DFT results

crystal  space group  system  functional  remark  cell volume per atom [A^3/atom]  measured
trigonal TaTi3Bi2P2  P3m1  -  PBEsol  -  18.4  -
triclinic FeGe2F6  P-1  -1% isotropic strain within the (001) plane  r2SCAN+rVV10  -  14.7  -
tetragonal V3Nb2Al  P4/mmm  -  TM  -  15.2  -
L12 TiPd3  -  +2.4% isotropic strain within the (111) plane  optB88-vdW  -  15.7  unstrained TiPd3 (Pm-3m): volume = 13.94 Å³/atom (diffraction)
FeAg3  Pm-3m  -  r2SCAN+rVV10  not the ground state  16.2  -
orthorhombic Cu2HgGeTe4  Aem2  -  PET-MAD-S 1.6 (machine-learned potential)  -  29.1  -
Pt7Cu  Fm-3m  -  SG4  -  14.6  volume = 14.77 Å³/atom (diffraction)
monoclinic Co2Se3  P21/m  uniaxial strain ε = -0.5% along [001]  PET-OMat-S (machine-learned potential)  -  17.3  -